Computed values

Ta3WAs4 (C2)
functional: LDA
electronic density of states near the Fermi level (within about 0.2 eV): 0.433 states/eV per atom

V2CSn MAX phase (P63/mmc)
functional: r²SCAN
mass density: 7.163 g/cm3
average nearest-neighbor distance: 2.251 Å
cell length a: 3.114 Å
cell length c: 12.84 Å
⟨dNN⟩ (Sn site, 6-fold coordination): 2.871 Å
measured: a = 2.979, c = 13.444 Å

titanium ditelluride (Fd-3m, #227)
functional: GGA-PBEsol
remark: without LO-TO splitting
highest optical phonon frequency at Γ: 255 1/cm

costibite (cobalt antimony sulfide)
functional: r²SCAN
mass density: 6.918 g/cm3
average nearest-neighbor distance: 2.350 Å
cell length a: 3.625 Å
b lattice parameter: 4.844 Å
cell length c: 5.817 Å
⟨dNN⟩ (Sb site, 4-fold coordination): 2.496 Å
measured: density 6.89 g/cm³ (costibite, calculated from X-ray cell), a = 3.608, b = 4.873, c = 5.852 Å (diffraction, on the paper's own axes)

PdGaIn4 (P4/mmm)
functional: r²SCAN
phonon-limited in-plane resistivity ρab at 300 K: 10.69 μΩ·cm
phonon-limited electrical resistivity ρc at 300 K: 11.22 μΩ·cm
electron-phonon interaction constant lambda: 0.426
300 K electron mean free path: 12.38 nm

Sr2HfSe4 (Pbam)
functional: r²SCAN
enthalpy of formation: -2.0 eV/atom

Co2SbAsS2 (P21), +2% uniaxial strain along [001]
functional: GGA-PBEsol
average volume per atom: 15 Å3/atom

Co2AgSn4 (R-3m)
functional: r2SCAN-L
average volume per atom: 20 Å3/atom

Sn2Ge3Se6 (C2, #5)
functional: GGA-PBEsol
softest optical mode frequency at q = 0 (negative if unstable): 40.73 1/cm

Ta2AuGa (Cmm2, #35)
functional: GGA-PBEsol
electronic density of states near the Fermi level (within about 0.2 eV): 0.502 states/eV per atom
avg. Fermi velocity vF: 4.332 10⁵ m/s
Drude ħω_p (rms average over x, y and z): 4.457 eV
⟨ρλ⟩ (orientational average): 14.68 10⁻¹⁶ Ω m²

Ti3Pt3Ge2Sn (I-4m2, #119)
functional: HSE
computed lowest direct bandgap: 1.635 eV

ScAgCr2O8 (I-4m2, #119), at 7.5 GPa
functional: M06
computed lowest direct bandgap: 2.467 eV

HgZn7S6Te2 (P3m1)
functional: EV93
directionally averaged hole effective mass (harmonic mean): 0.336 m_e

LaPdGe2Sn (I4mm, #107)
functional: HSE
average volume per atom: 22 Å3/atom

B2 LiTl
functional: LDA
electronic density of states near the Fermi level (within about 0.2 eV): 0.313 states/eV per atom
avg. Fermi velocity vF: 13.46 10⁵ m/s

La3AuGa2 (P4/mmm)
functional: r²SCAN
cell length a: 3.729 Å
cell length c: 11.60 Å
mass density: 7.755 g/cm3
average nearest-neighbor distance: 3.261 Å
avg. distance from Au to its 8 NNs: 3.270 Å